First-principles data

At the PBEsol level, substitutional Ga on the In site in Li$_2$PdIn (space group F-43m) (1/8 substitution) shows a lattice parameter a of 6.269 angstrom, a mean distance between the dopant and its 8 nearest neighbours of 2.605 angstrom and a lattice volume change on a per-atom basis of -1.710 %.
At the PBE level, a 2D sheet of 1T-HfS$_2$ (1-layer) shows an ionization energy of 6.37 eV.
According to LDA, a neutral vacant Ge site (site 2 of 5) in ordered Sn$_{0.125}$Ge$_{0.625}$Si$_{0.25}$ (space group P3m1) (periodic cell with 32 atoms) has a DOS near E$_F$ (about ±0.4 eV) of 0.073 states/eV per atom.
According to PBE, the (0001) surface of akimotoite (MgSiO3) (space group R-3) (9.2 Å film) has an ionization energy of 5.11 eV.
According to rev-vdW-DF2, substitutional Cl on the Te site in PdTe$_2$ (space group Pa-3) (1/16 substitution) (remark: doubtful) has a substitution energy of -0.01 eV.
According to SCAN, HfTa$_2$Mo$_3$C$_6$ (space group Pm) (remark: doubtful: it includes the strain energy of another functional's geometry) has a formation energy per atom of -0.32 eV atom⁻¹.
At the MACE-MPA-0 (machine-learned potential) level, Ni3Sn4 (space group C2/m) shows an atomic volume of 18.3 Å³ per atom. Measurements on it find a volume of 17.86 Å³/atom (diffraction).
According to PBEsol, a film with its surfaces parallel to the (100) planes of NbWSi$_4$ (approximately 8 Å in thickness, {001}-oriented in the parent tetragonal frame, arsenic in place of the outermost silicon) has a work function φ of 4.76 eV.
At the r2SCAN level, a (010)-oriented GaAl$_2$As$_3$ surface (space group Imm2) (d$_{slab}$ = 18.3 Å) shows an E$_{vac}$ − E$_{CBM}$ of 4.12 eV.
According to r²SCAN+D3(BJ)-ATM, substitutional Ge on the Al site in In$_2$Ga$_2$AlSb$_5$ (space group R3m) (1/4 substitution) (remark: doubtful: it includes the strain energy of another functional's geometry) has a substitution energy of 1.14 eV.
At the PBE level, K$_9$Te$_3$HF$_2$ (space group P-3m1) shows a theoretical VBM–CBM gap of 2.86 eV.
According to SevenNet-0 (machine-learned potential), a (100)-oriented ordered Sn$_{0.5}$Si$_{0.5}$ surface (space group I-4m2) (d$_{slab}$ = 16.1 Å) has a surface energy per unit area of 0.25 J/m2.
According to r2SCAN, a (11-20)-oriented ordered Ga$_{0.2}$Al$_{0.8}$P surface (space group R3m) (d$_{slab}$ = 5.8 Å) has an ionization energy of 5.79 eV.
According to PBE, the (001) surface plane of cuprostibite (Cu$_2$Sb) (d$_{slab}$ = 6.1 Å) has a mean nearest-neighbor separation of 2.625 angstrom, a slab thickness d between the centres of the outermost atoms of 4.004 angstrom and a smallest interatomic separation of 2.516 angstrom.
At the PBE level, In$_2$ScAlN$_4$ (space group P2/m) (remark: doubtful) shows an ε$_s$ of 50.8.
At the LDA level, the (010) surface of HfTiO4 (space group P21212) (10.1 Å film) shows an ionization energy of 7.09 eV.
According to PBEsol, substitutional B on the C site in Na$_2$PdC$_2$ (space group P-3m1) (ε$_{biaxial}$ = -1.2%, strain plane (0001) in the ordered-cell basis, B doping level 8.33%) has a net spin magnetic moment per cell of 1 μB and a largest local magnetic moment (spin contribution) of 0.204 μB.
At the PBEsol level, a 2D sheet of Zr$_3$SeS$_5$ shows an E$_{vac}$ − E$_{CBM}$ of 5.31 eV.
At the PBEsol level, the (11-20) surface of PbCdTe2 (space group R-3m) (8.8 Å film) shows an ionization energy of 4.73 eV.
At the PBE level, a (11-20)-oriented ordered CdSe$_{0.5}$Te$_{0.5}$ surface (space group R3m) (d$_{slab}$ = 8.9 Å) shows an ionization energy of 5.45 eV.
At the r2SCAN level, LiSbO2 (space group P4mm) shows a m$_e$* of 0.59 mₑ.
At the PBE level, a (001)-oriented FeB-type TiB surface (d$_{slab}$ = 9.1 Å) shows a mean nearest-neighbor separation of 2.025 angstrom, a slab thickness d between the centres of the outermost atoms of 8.044 angstrom and a smallest interatomic separation of 1.744 angstrom.
According to r2SCAN, a (010)-oriented MgSnO$_2$ surface (space group P2$_1$/m) (d$_{slab}$ = 7.0 Å) (remark: doubtful: it includes the strain energy of another functional's geometry) has a surface energy per unit area of 0.86 J/m2.
According to PET-OMAD-S (machine-learned potential), the (010) surface of BiSb3SeTe5 (space group Cm) (4.3 Å film) has a surface energy per unit area of 0.25 J/m2.